Computed values

DFT (r2SCAN) run on Cs2Pb2(CO3)2(O2) (C2/m) finished: volume = 18.8 Å³ per atom
hybrid DFT (HSE06) run on KBe(CO3)F (P3c1) finished: volume = 12.8 Å³ per atom
DFT (PBE) run on K4LiBO4 (I222) finished: volume = 15.1 Å³ per atom
r²SCAN+rVV10 run on K6OI2 (Fm-3m) finished: volume = 39.0 Å³ per atom
DFT (r2SCAN) run on Co5Ru3P4 (Pm) finished: volume = 11.4 Å³ per atom
DFT (r2SCAN) run on Sr2ScVO6 (C2/m) finished: volume = 12.2 Å³ per atom
DFT (r2SCAN) run on M'-type erbium tantalate finished: volume = 12.0 Å³ per atom [observed: volume 12.17 Å³/atom (diffraction)]
DFT (r2SCAN) run on CsSnO2F (P4/mmm) finished: volume = 15.3 Å³ per atom
r²SCAN+rVV10 run on AgSnF6 (P-1) finished: volume = 13.9 Å³ per atom [observed: volume 14.73 Å³/atom (diffraction)]
DFT (PBE) run on anti-Ruddlesden-Popper Ca4Sb2O (I4/mmm) finished: volume = 25.9 Å³ per atom [observed: volume 25.53 Å³/atom (diffraction)]
DFT (r2SCAN) run on La2AsTe (R-3m) finished: volume = 31.9 Å³ per atom
rev-vdW-DF2 run on TlSc2AsS2 (P-3m1) finished: volume = 22.1 Å³ per atom
DFT (PBEsol) run on lanthanum iodide (Cmcm) finished: volume = 38.4 Å³ per atom
r²SCAN+rVV10 run on RbTeBr5 (C2) finished: volume = 33.8 Å³ per atom
r²SCAN+U run on MnFe4F15 (C2/c) finished: volume = 12.6 Å³ per atom
DFT (r2SCAN) run on BaHf(BO3)2 (R-3c) finished: volume = 13.0 Å³ per atom [observed: BaHf(BO3)2 (R3c): volume 13.00 Å³/atom (295 K, diffraction)]
r²SCAN+rVV10 run on Na2PtCl6 (Fm-3m) finished: volume = 23.7 Å³ per atom
DFT (r2SCAN) run on UIrCP (P4/nmm) finished: volume = 15.4 Å³ per atom
DFT (r2SCAN) run on yttrium oxybromide (Pmmn) finished: volume = 24.7 Å³ per atom
DFT (r2SCAN) run on GdCr2B6 (Immm) finished: volume = 9.2 Å³ per atom
r²SCAN+U run on NaLiV2O4 (Amm2) finished: volume = 9.8 Å³ per atom
DFT (r2SCAN) run on Pb(OH)3 (R3) finished: volume = 11.0 Å³ per atom
DFT (r2SCAN) run on Cs3InH6 (C2/m) finished: volume = 22.0 Å³ per atom
DFT (r2SCAN) run on Rb3LiSb4O12 (R3) finished: volume = 16.6 Å³ per atom